Simulation summary

Calculations on Sc₃GaN₄ (space group Pmmm) with r2SCAN+rVV10 yield a shear modulus (Hill average) of 149.0 GPa, a Young's modulus (Hill average) of 364.3 GPa, a Poisson's ratio (Hill average) of 0.222, a longitudinal speed of sound in a polycrystal of 9.158 km/s and a transverse speed of sound in a polycrystal of 5.471 km/s.

Calculations on PbGe7 (space group P3m1) with SevenNet-0 (machine-learned potential) yield a shear modulus (Hill average) of 9.35 GPa, a Young's modulus (Hill average) of 25.96 GPa, an elastic constant C11 of 47.80 GPa, an elastic constant C12 of 30.11 GPa, an elastic constant C13 of 34.20 GPa and an elastic constant C33 of 61.93 GPa.

With DFT-PBEsol, we obtain for beta-Sn₃N₄ a shear modulus (Hill average) of 31.36 GPa, a Young's modulus (Hill average) of 86.23 GPa, an elastic constant C11 of 142.8 GPa, an elastic constant C12 of 108.8 GPa, an elastic constant C13 of 71.45 GPa and an elastic constant C33 of 257.6 GPa. Measurements on Sn3N4 (γ, spinel, Fd-3m) find a shear modulus of 64 GPa (nanoindentation).

Calculations on Rb₂AuCuO₂ (space group C2/m) with SevenNet-0 (machine-learned potential) yield a shear modulus (Hill average) of 9.46 GPa, a Young's modulus (Hill average) of 24.56 GPa, a Poisson's ratio (Hill average) of 0.298, a longitudinal speed of sound in a polycrystal of 2.583 km/s, a transverse speed of sound in a polycrystal of 1.386 km/s and an elastic Debye temperature of 155.4 K.

With vdW-DF-cx, we obtain for γ-Si₃N₄ (space group Fd3̄m) a shear modulus (Hill average) of 247.9 GPa, a Young's modulus (Hill average) of 575.5 GPa, an elastic constant C11 of 500.8 GPa, an elastic constant C12 of 174.0 GPa and an elastic constant C44 of 327.8 GPa. In the lab, Si3N4 (Fd-3m) shows a shear modulus of 247.5 GPa (cubic spinel (gamma), ceramic, Brillouin scattering) and a Young's modulus of 583.8 GPa (cubic spinel (gamma), ceramic, Brillouin scattering).

With SevenNet-l3i5 (machine-learned potential), we obtain for LuYNi₄Si₄ (space group C2/m) a shear modulus (Hill average) of 58.12 GPa and a Young's modulus (Hill average) of 153.1 GPa.

With PET-MAD-S 1.6 (machine-learned potential), we obtain for SnPb₃Ge₄ (space group P3m1) a shear modulus (Hill average) of 21.52 GPa, a Young's modulus (Hill average) of 56.00 GPa, an elastic constant C11 of 80.18 GPa, an elastic constant C12 of 34.88 GPa, an elastic constant C13 of 26.20 GPa and an elastic constant C33 of 87.20 GPa.

With MACE-MPA-0 (machine-learned potential), we obtain for CoPdPt (space group I4mm) a shear modulus (Hill average) of 87.87 GPa, a Young's modulus (Hill average) of 231.2 GPa, an elastic constant C11 of 354.1 GPa, an elastic constant C12 of 107.0 GPa, an elastic constant C13 of 167.8 GPa and an elastic constant C33 of 284.7 GPa.

With DFT-PBEsol, we obtain for zinc-blende CdO a shear modulus (Hill average) of 15.77 GPa, a Young's modulus (Hill average) of 45.04 GPa, an elastic constant C11 of 113.4 GPa, an elastic constant C12 of 100.7 GPa, an elastic constant C44 of 28.46 GPa and a Poisson's ratio (Hill average) of 0.428.

With MACE-MPA-0 (machine-learned potential), we obtain for Ba3HfZr2O9 (space group Cmmm) a shear modulus (Hill average) of 89.03 GPa and a Young's modulus (Hill average) of 223.6 GPa.

With MACE-MPA-0 (machine-learned potential), we obtain for CsLiBi₂O₆ (space group R3) a shear modulus (Hill average) of 35.55 GPa, a Young's modulus (Hill average) of 84.09 GPa, an elastic constant C11 of 89.38 GPa, an elastic constant C12 of 15.76 GPa, an elastic constant C13 of 21.06 GPa and an elastic constant C33 of 105.0 GPa.

Calculations on zinc-blende CdSe (space group F4̄3m) with MACE-MPA-0+D3(BJ) (machine-learned potential) yield a shear modulus (Hill average) of 10.95 GPa, a Young's modulus (Hill average) of 30.33 GPa, an elastic constant C11 of 50.77 GPa, an elastic constant C12 of 40.26 GPa, an elastic constant C44 of 17.83 GPa and a Poisson's ratio (Hill average) of 0.385. In experiments on CdSe (F-43m), the Young's modulus is 53 GPa (film, on GaSb (211)B substrate, nanoindentation). In experiments on CdSe (P63mc), the shear modulus is 15.3 GPa and the Poisson's ratio is 0.37.